Computed values

formula & space group & case & experimental value & theory & remark & result \\
\hline
monoclinic Ni4Ti2ZrHfGe4 & Pm & - & - & r²SCAN & - & hole mass (harmonic mean over directions) 0.654 m_e; highest zone-centre vibration of the computed cell 293.4 cm⁻¹; energy of mixing from HfTiNi2Ge2 and ZrTiNi2Ge2 in the R3m structure 0.207 meV/atom \\
tetragonal AuTi2 & I4/mmm & - & - & EAM (force field) & doubtful: it relaxed to a cell whose proportions differ from the given one's by over 8% & lowest optical phonon at the zone centre (negative if imaginary) 95.63 cm⁻¹ \\
tetragonal Ga3Ag2Ta & P4mm & - & - & HSE06 & doubtful & density of states within about 0.2 eV of the Fermi level 0.360 states/eV per atom \\
monoclinic Al2Cu2SeS3 & C2 & - & - & HISS & without LO-TO splitting & top optical phonon 451 cm⁻¹ \\
tetragonal GaAgGeSe4 & I-4 & - & - & PBEsol & - & elastic constant C13 30.94 GPa; elastic constant C33 56.00 GPa; elastic constant C44 28.35 GPa; Poisson's ratio (Hill average) 0.268; longitudinal speed of sound in a polycrystal 3.371 km/s; transverse speed of sound in a polycrystal 1.898 km/s \\
tetragonal MgGa2S4 (magnesium thiogallate) & P-42m & - & - & PBEsol & - & bulk modulus 48 GPa \\
Al3As3Si3SeS2 & P31m & - & - & PET-OMat-S+D3(BJ) (machine-learned potential) & - & shear modulus (Hill average) 24.84 GPa; Young's modulus (Hill average) 60.86 GPa; highest zone-centre vibration of the computed cell 501.0 cm⁻¹; energy of mixing from AlAsSiS and AlAsSiSe in the P3m1 structure -1.781 meV/atom; Poisson's ratio (Hill average) 0.225 \\
Co2Al2Si & C2/m & - & - & HSE12 & - & density of states within about 0.4 eV of the Fermi level 0.376 states/eV per atom \\
trigonal Al2Ga4N5Sb & P3m1 & - & - & r²SCAN & without LO-TO splitting & top optical phonon 742 cm⁻¹ \\
GaAlB2As4 & Cm & - & - & PET-MAD-S 1.6 (machine-learned potential) & - & shear modulus (Hill average) 69.27 GPa; Young's modulus (Hill average) 166.5 GPa; Poisson's ratio (Hill average) 0.202; Vickers hardness (empirical estimate) 10.46 GPa; longitudinal speed of sound in a polycrystal 6.181 km/s; transverse speed of sound in a polycrystal 3.779 km/s \\
tetragonal Y2O2Te (yttrium oxytelluride) & I4/mmm & P = 2.5 GPa & - & HSE06 & - & calculated smallest direct gap 3.131 eV \\
trigonal V2TiSi2C5 & P3m1 & - & - & r²SCAN+SOC & - & volume 11.3 Å³ per atom \\
rhombohedral HgO (mercuric oxide) & R3m & - & - & r²SCAN & - & lowest optical phonon at the zone centre (negative if imaginary) 26.11 cm⁻¹ \\
tetragonal ordered Al0.5Ga0.5Pt & I4/mmm & - & - & MS2 & - & calculated band gap 0.00 eV \\
tetragonal InPtCa2 & P4/mmm & - & - & LDA & doubtful & mean Fermi velocity 6.418 10⁵ m/s \\
rhombohedral ordered Mg0.2Zn0.8Se & R3m & - & - & GW (G0W0@r²SCAN) & - & calculated smallest direct gap 2.726 eV \\
monoclinic Pt2Cs4S2TeSe & Cm & - & - & r²SCAN & - & hole mass (harmonic mean over directions) 1.128 m_e; highest zone-centre vibration of the computed cell 304.2 cm⁻¹; energy of mixing from Cs2PtSSe and Cs2PtSTe in the Imm2 structure 4.503 meV/atom \\
rhombohedral ordered Rb2Se0.5Te0.5 & R-3m & -3.6% equibiaxial strain in (11-20) & - & DD-RSH-CAM & - & calculated smallest direct gap 3.892 eV \\
trigonal BaP2O6 (barium metaphosphate) & P-31m & - & - & SCAN+rVV10 & - & mean electron mass 0.62 electron masses \\
tetragonal Al3MgBa & I-4m2 & - & - & HSE06 & - & calculated band gap 0.00 eV \\
hexagonal Cu2Nb & P6/mmm & - & - & MS-PBEl & - & energy of formation -0.03 eV per atom \\
InScGe2O7 & C2 & - & - & PBEsol & - & hole mass (harmonic mean over directions) 1.480 m_e \\
tetragonal NiRh2Sc & P4/mmm & with the lattice vectors of ScRh2Pt & - & r²SCAN & - & net moment 0.33 μB per atom \\
orthorhombic ZnAu & Pmma & - & ZnAu (CsCl type, Pm-3m): band gap 0 eV (a metal, no gap) & HSE06 & - & calculated band gap 0.00 eV \\
trigonal AgAlSeS & P3m1 & - & - & LDA & - & energy of formation -0.67 eV per atom \\
monoclinic Hg2CdMg3Te6 & C2/m & - & - & HLE17 & doubtful & hole mass (harmonic mean over directions) 0.782 m_e \\
tetragonal AlAg8 & I4/mmm & +3% biaxial strain parallel to (110), zero out-of-plane strain & - & mBEEF & - & density of states within about 0.2 eV of the Fermi level 0.277 states/eV per atom \\
BN & F-43m & - & highest zone-centre phonon 1055 cm⁻¹ (zinc blende, UV Raman) & r²SCAN & without LO-TO splitting & top optical phonon 1043 cm⁻¹ \\
tetragonal Al3Fe2Mn & P4/mmm & - & - & PBEsol & - & elastic constant C13 138.1 GPa; elastic constant C33 245.8 GPa; elastic constant C44 143.6 GPa; largest spin moment on one atom 2.175 μB; Poisson's ratio (Hill average) 0.261; longitudinal speed of sound in a polycrystal 7.299 km/s \\
SnSiGe2 & C2/m & - & - & HSE06 & - & calculated band gap 0.56 eV \\
orthorhombic AlCo2Si & Immm & - & - & LDA & - & density of states within about 0.4 eV of the Fermi level 0.615 states/eV per atom; spin polarisation near the Fermi level 2.83 %; largest spin moment on one atom 0.462 μB \\
monoclinic Zn2MgAsClI2 & Pm & - & - & BEEF-vdW & - & energy of formation -0.87 eV per atom \\